Calculated properties

Co3O4 in Fd-3m was studied in r2SCAN+U, where its bulk modulus equals 220 GPa. Experiment gives it a bulk modulus of 190.5 GPa (polycrystal, 295 K, resonant ultrasound spectroscopy). fergusonite LaNbO4 in C2/c was studied in LDA, where its volume equals 13.2 Å³/atom. In experiments on LaNbO4 (C2/c), the volume is 13.95 Å³/atom (diffraction). Within optB86b-vdW, forsterite (Mg2SiO4) in Pnma is found to have a formation energy of -2.99 eV/atom. Experiment gives it a formation enthalpy of -512.6 kcal/mol (298 K). Within AM05, diopside (CaMgSi2O6) in C2/c is found to have a lattice constant a of 9.817 Å, a lattice constant b of 8.944 Å, a lattice constant c of 5.291 Å and a cell angle β of 106.44 degrees. In the lab, CaMgSi2O6 (C2/c) shows a = 9.752, b = 8.926, c = 5.248 Å (powder XRD, on the paper's own axes). antifluorite Mg2Sn in Fm-3m was studied in r2SCAN, where its elastic constant C33 equals 88.5 GPa, its elastic constant C44 equals 40.0 GPa and its elastic constant C66 equals 40.0 GPa. In experiments on it, the C44 is 36.6 GPa (sound velocities). Within vdW-DF3-opt2, IrAs3 in Im-3 is found to have a bulk modulus of 133 GPa. Measurements on IrAs3 (Im-3) find a bulk modulus of 150 GPa (skutterudite). orthorhombic cesium copper zirconium sulfide CsCuZrS3 in Cmcm was studied in PBEsol, where its calculated least direct gap equals 0.57 eV. Measurements on CsCuZrS3 (Cmcm) find a band gap of 1.42 eV (diffuse reflectance). Within PBE0, B19 TiPt in Pmma is found to have a spin moment of Ti of 0.42 μB. Within HSE06, rock-salt CsF is found to have a volume of 28.0 Å³/atom. Experiment gives CsF (Fm-3m) a volume of 27.11 Å³/atom (diffraction). orthorhombic intermetallic Pd2Al in Pnma was studied in B3LYP, where its formation energy equals -0.97 eV/atom. Within r2SCANh, tetragonal Mn2Sb in P4/nmm is found to have a magnetic moment of 0.30 μB/atom. Measurements on it find a saturation moment per atom of 0.624 μB. Within r2SCAN0, orthorhombic cesium copper niobium selenide Cs2CuNbSe4 in Fddd is found to have a lattice constant a of 5.813 Å, a lattice constant b of 14.730 Å and a lattice constant c of 25.729 Å. In experiments on it, a = 5.804, b = 14.486, c = 25.418 Å (293 K, diffraction, on the paper's own axes). hcp Sc in P63/mmc was studied in optB88-vdW, where its volume equals 23.9 Å³/atom. Experimentally, it has a volume of 24.97 Å³/atom (diffraction). cubic Cr in Im-3m was studied in r2SCAN+D4, where its isotropic shear modulus equals 125 GPa, its isotropic Young's modulus equals 273 GPa, its isotropic Poisson's ratio equals 0.0898, its elastic constant C11 equals 316 GPa, its elastic constant C12 equals 8.8 GPa and its elastic constant C13 equals 8.8 GPa. Experiment gives it a shear modulus of 115 GPa (polycrystal, 298 K), a Young's modulus of 279 GPa (300 K, bulk), a Poisson's ratio of 0.21 (polycrystal, 295 K), a C11 of 350 GPa (single crystal, 293 K) and a C12 of 67.8 GPa (bcc, single crystal, 298 K, adiabatic). trigonal intermetallic Pd2In3 in P-3m1 was studied in vdW-DF3-opt2, where its formation energy equals -0.46 eV/atom. In the lab, it shows a formation enthalpy of -276.2 kJ/mol (powder, 320 K, liquid-tin solution calorimetry). monoclinic intermetallic TaNi3 in P21/m was studied in HSE06, where its spin moment of Ni equals 0.00 μB.